Compound & Space group & Case & Method & Remark & Result & observed \\
\hline
PdPt4Ag4 & I4/mmm & - & EAM (force field) & - & elastic tensor component C44 77.53 GPa; maximum phonon frequency at Γ (simulation cell) 191.6 cm-1; E_mix (ref. Pd5Ag4 and Pt5Ag4, both I4/mmm) 35.37 meV/atom; VRH Poisson's ratio 0.374; longitudinal sound velocity v_l (polycrystalline) 4.179 km/s; speed of sound (shear waves, polycrystal) 1.876 km/s & - \\
Cu2O & Pn-3m & +3% biaxial strain in the (110) plane & rigid-ion Morse (force field) & - & volume per atom 13.1 A^3/atom & unstrained Cu2O (Pn-3m): volume = 12.97 Å³/atom (diffraction) \\
TiTaNb & P3m1 & - & PBEsol & without LO-TO splitting & highest phonon wavenumber at q = 0 (without LO–TO splitting) 171 cm-1 & - \\
CoPd5GeSi2 & Amm2 & - & HSE06 & - & formation energy -0.62 eV atom⁻¹ & - \\
wurtzite ZnS & P63mc & +2.4% uniaxial strain along [11-20] & r²SCAN & - & volume per atom 19.8 A^3/atom & unstrained ZnS (P63mc): volume = 19.81 Å³/atom (diffraction) \\
PbGeSi6 & R3m & - & LDA & doubtful: it includes the strain energy of another functional's geometry & formation energy 0.17 eV atom⁻¹ & - \\
RbNaCdTe2 & I-4m2 & - & r²SCAN & - & volume per atom 35.1 A^3/atom & - \\
MgYPd2 & Fm-3m & - & LAK & doubtful: it includes the strain energy of another functional's geometry & formation energy -0.71 eV atom⁻¹ & - \\
NbRu5Si4 & P4/mmm & - & PBEsol & - & formation energy -0.65 eV atom⁻¹ & - \\
MgSc2Ti & Cmmm & - & r²SCAN & - & volume per atom 22.1 A^3/atom & - \\
osbornite (TiN) & - & - & HSE06 & - & calculated band gap 0.00 eV & band gap = 0 eV (rock-salt (B1), a metal, no gap) \\
SrIr2In2 & I4/mmm & - & HSE06 & - & softest optical mode frequency at q = 0 (negative if unstable) 84.08 cm-1 & - \\
La2Ag2SbP & P-6m2 & - & AM05 & - & volume per atom 23.8 A^3/atom & - \\
Ni2In3 & P-3m1 & +0.8% strain applied along the [11-20] axis & r²SCAN+rVV10 & - & calculated band gap 0.00 eV & - \\
Mn2Al3 & I4/mmm & - & AM05 & - & average DOS within approximately ±0.4 eV of the Fermi level 0.807 states/eV per atom; spin polarisation in the vicinity of the Fermi level -66.64 %; highest spin moment of any atom 1.397 Bohr magnetons & - \\
Mg3AuAg2 & P4/mmm & - & PET-MAD-S 1.6 (machine-learned potential) & - & formation energy -0.36 eV atom⁻¹ & - \\
In2AlP2Sb & P3m1 & - & MACE-MPA-0 (machine-learned potential) & without LO-TO splitting & highest phonon wavenumber at q = 0 (without LO–TO splitting) 330 cm-1 & - \\
GeO2 & Pa-3 & - & MACE-MPA-0 (machine-learned potential) & - & maximum phonon frequency at Γ (simulation cell) 641.4 cm-1 & - \\
BaPb3O4 & I4mm & +1.5% strain applied along the [100] axis & SevenNet-0 (machine-learned potential) & - & strain energy 1.226 meV/atom; uniaxial stress (tension positive) 1.230 GPa & - \\
Si4GeC3 & P-43m & +0.8% biaxial strain in the (001) plane & HSE06 & - & volume per atom 12.7 A^3/atom & - \\
Ba2CoAuN & P4/mmm & at 1.5 GPa & PBEsol & without LO-TO splitting & highest phonon wavenumber at q = 0 (without LO–TO splitting) 828 cm-1 & - \\
CdBe3S3Se & Pmm2 & - & PBEsol & without LO-TO splitting & highest phonon wavenumber at q = 0 (without LO–TO splitting) 610 cm-1 & - \\
Cu2B2STe3 & C2 & - & PBEsol & - & formation energy 0.04 eV atom⁻¹ & - \\
Mo4Pt3Cu & Cmm2 & - & PBEsol & - & softest optical mode frequency at q = 0 (negative if unstable) 99.70 cm-1; λ_e-ph 0.380; electronic mean free path at T = 300 K 5.361 nm & - \\
AuGaTe2 & P1 & - & vdW-DF-cx & - & calculated band gap 0.00 eV & - \\
ZrIn3 & I4/mmm & - & HSE06 & - & calculated band gap 0.00 eV & - \\
Y10PN & P2/m & - & HSE06 & - & volume per atom 29.3 A^3/atom & - \\
V4WFe & Cmmm & - & r²SCAN & - & volume per atom 13.0 A^3/atom & - \\
Hf2SiPTe2 & P-4m2 & - & SCAN & - & calculated band gap 0.00 eV & - \\
Cd3HgSTe3 & Pm & - & HSE06 & - & calculated smallest valence-to-conduction band gap at the same k-point 0.906 eV & - \\
SrAl2S4 & I422 & - & r²SCAN & - & mass per unit volume 2.708 g cm⁻³; mean nearest-neighbor separation 2.388 Å; unit-cell edge length a 7.497 Å; length of lattice vector c 5.887 Å; average nearest-neighbor distance at the 8-coordinate Sr site 3.174 Å & - \\
AgGaTe2 & P-4m2 & - & r²SCAN & - & elastic tensor component C44 22.74 GPa; VRH Poisson's ratio 0.338; longitudinal sound velocity v_l (polycrystalline) 3.440 km/s; speed of sound (shear waves, polycrystal) 1.700 km/s; θ_D from the mean sound velocity 181.5 K & AgGaTe2 (I-42d): longitudinal speed of sound = 2.99 km/s; AgGaTe2 (chalcopyrite, I-42d): Debye temperature = 212 K \\